Simulation summary

Compound  Symmetry  System  measured  Theory  Remark  Computed band gap [eV]
Al₂MoNb  P4mm, no. 99  -  -  DFT-HSE06  -  0.0
InAl₃O₆  Cm, no. 8  -  -  DFT-r2SCAN  -  4.0
Zn₄HgS₄Se  Imm2, no. 44  (100) surface plane, 7.8 Å slab  -  HSEsol  -  2.4
clinopyroxene CoGeO₃  -  -  -  DFT-HSE06  -  2.9
Hf₃Se₄  C2/m, no. 12  -  -  DFT-HSE06  -  0.0
SnZnCa  F4̄3m, no. 216  (110) surface plane, 9.3 Å slab  -  DFT-PBEsol  -  0.0
Ti2InGa  P4/mmm  (110) surface, 8.1 Å film  -  DFT-HSE06  -  0.0
AlIn₄Mg₅  P4/mmm, no. 123  (110) surface plane, 9.0 Å slab  -  DFT-HSE06  -  0.0
Sn3GeSi2  Cm  -  -  DFT (LDA)  -  0.0
AlCuIrTi  F4̄3m, no. 216  (110) surface plane, 6.4 Å slab  -  HISS+SOC  -  0.0
Al₂RhLa  Cmcm, no. 63  (001) surface plane, 10.9 Å slab  -  DFT-HSE06  -  0.0
InAgS₂  Pna2₁, no. 33  (100) surface plane, 7.0 Å slab  bulk InAgS2 (Pna21): band gap = 2.01 eV (10 K, photoluminescence)  HSEsol  -  2.1
CoCr₂B₂  P4/mbm, no. 127  (101) surface plane, 9.1 Å slab  -  HISS  -  0.0
Y6AlSb2  P-62m  (10-10) surface, 7.1 Å film  -  DFT-r2SCAN  -  0.0
In₃RhIr₂Ti₃  P6̄2m, no. 189  -  -  DFT-HSE06  -  0.0
VMoTe₄  Cm, no. 8  -  -  HISS+SOC  -  0.0
BiBaK  P6₃/mmc, no. 194  (101̄0) surface plane, 10.5 Å slab  -  DFT-r2SCAN  -  0.0
ZnBaO₂  Pna2₁, no. 33  (100) surface plane, 12.6 Å slab  -  DFT (LDA)  -  1.8
PdNi2Al3  P4/mmm  (110) surface, 6.2 Å film  -  HSE03  -  0.0
CuAgLa  -  (110) film, around 8 Å in thickness, indices relative to the ordered structure's axes, outermost La exchanged for Sc  -  DFT-HSE06  -  0.0
ZnFrAs  P6̄m2, no. 187  (112̄0) surface plane, 10.6 Å slab  -  DFT-r2SCAN  -  1.1
NiCo₂Ta  I4̄m2, no. 119  -  -  OFR2  -  0.0
SnInCu₂  Pmmn, no. 59  -  -  rMS-RPBEl  -  0.0
Fe₄VTi₃  P4/mmm, no. 123  (110) surface plane, 6.1 Å slab  -  DFT-r2SCAN  doubtful  0.0